We ran HSE12s on the rhombohedral AuPt2Fe (11-20) surface in R-3m (8.3 Å film) and found that its net spin moment is 1.04 Bohr magnetons per atom.
When the monoclinic HoH2O2Cl (010) surface in P21/m (3.6 Å film) is calculated with HLE17, the net spin moment is 0.67 Bohr magnetons per atom.
When the tetragonal Cu4Ni5 (001) surface in I4/mmm (5.2 Å film) is calculated with r²SCAN (remark: doubtful), the net spin moment is 0.38 Bohr magnetons per atom.
We ran vdW-DF2 on the tetragonal Al4CoGd2Ge2 (001) surface in I4/mmm (9.7 Å film) and found that its net spin moment is 1.53 Bohr magnetons per atom.
We ran r²SCAN on a thin film exposing the (110) face of AlCoVTi (about 8 Å thick) and found that its net spin moment is 0.75 Bohr magnetons per atom.
When tetragonal Pt3Co in I4/mmm is calculated with BEEF-vdW, the net spin moment is 0.72 Bohr magnetons per atom. When Co0.25Pt0.75 (Pm-3m) is measured, the saturation moment per atom is 0.7 μB.
When the (110) surface of LiVSi2O6 in C2/c (12.5 Å film) is calculated with HISS, the net spin moment is 0.20 Bohr magnetons per atom.
When the orthorhombic Pt2FeV (100) surface in Pmmn (8.6 Å film) is calculated with BEEF-vdW (remark: doubtful), the net spin moment is 0.40 Bohr magnetons per atom.